PBEsol0 run on SnPbPSb (#160) finished: calculated band gap = 1.3 eV
revPBE run on α′-FeCo finished: density of states within about 0.2 eV of the Fermi level = 0.693 states/eV per atom, mean Fermi velocity = 3.998 10⁵ m/s, spin polarisation near the Fermi level = -56.51 %, largest spin moment on one atom = 2.797 μB [lab value: ordered moment = 2.9 μB (for Fe)]
WC run on TiZrSr2O6 (#123), pressure: 6 GPa finished: mean electron mass = 0.57 electron masses
HSE06@PBE run on Bi2Sb2Se3Te3 (#8), -1% axial strain in the [010] direction finished: calculated band gap = 0.4 eV
GLLB-SC run on Ge8SSe7 (Pm) finished: calculated band gap = 1.3 eV
PBE+D3(BJ) run on AgInO2 (P4mm) finished: density = 7.486 g/cm³, mean distance to the nearest neighbour = 2.202 Å, lattice constant a = 4.077 Å, lattice constant c = 3.398 Å, mean distance from the Ag site to its 4 nearest neighbours = 2.454 Å
MACE-MPA-0 (machine-learned potential) run on Ga2Al2AsSb3 (R3m), -1.5% biaxial strain in the (0001) plane, other dimensions held finished: energy relative to the unstrained cell = 5.290 meV/atom, mean in-plane stress, positive in tension = -2.062 GPa
PBE run on YPb2TaO6 (Amm2), +1.5% uniaxial strain along [010] finished: longest distance from Y to its first shell of neighbours = 2.365 Å, mean transverse strain = -0.335 %
r2SCAN run on β-Ag2Te (P21/c), +0.75% biaxial strain in the (001) plane finished: lattice constant a = 8.062 Å, lattice constant b = 4.531 Å, lattice constant c = 9.012 Å, density = 8.185 g/cm³, mean distance to the nearest neighbour = 2.863 Å, shortest distance from Te to its first shell of neighbours = 2.859 Å [lab value: Ag2Te (monoclinic beta phase, P21/c): a = 8.162, b = 4.467, c = 8.973 Å (P21/c setting, on the paper's own axes); unstrained Ag2Te (hessite, P21/c): density = 8.405 g/cm³ (X-ray density)]
PBE run on In4AsPSb2 (#6), uniaxial ε_[100] = +2%, ε⊥ = 0 finished: mean distance to the nearest neighbour = 2.698 Å, shortest distance from In to its first shell of neighbours = 2.608 Å, longest distance from In to its first shell of neighbours = 2.894 Å
optB88-vdW run on PbFCl-type BaFCl, at the lattice parameters of BaFBr finished: calculated smallest direct gap = 5.714 eV
PET-OMat-S (machine-learned potential) run on GeSi5N8 (#82), +4.5% (100) biaxial strain finished: volume = 11 Å³ per atom
MACE-MPA-0 (machine-learned potential) run on Ag3Au (#187) finished: energy of formation = 0.0 eV per atom
LDA run on spinel VMg2O4, +3.6% [001]/[110] shear strain (remark: doubtful) finished: density of states within about 0.4 eV of the Fermi level = 0.377 states/eV per atom, spin polarisation near the Fermi level = 97.08 %
HSE06@PBE run on BiAgCl4, two-dimensional crystal finished: calculated band gap = 3.1 eV
PBE run on Ge2SiN4 (#11), -1.6% (010) biaxial strain finished: longest distance from Ge to its first shell of neighbours = 1.860 Å, strain normal to the (010) plane = 0.789 %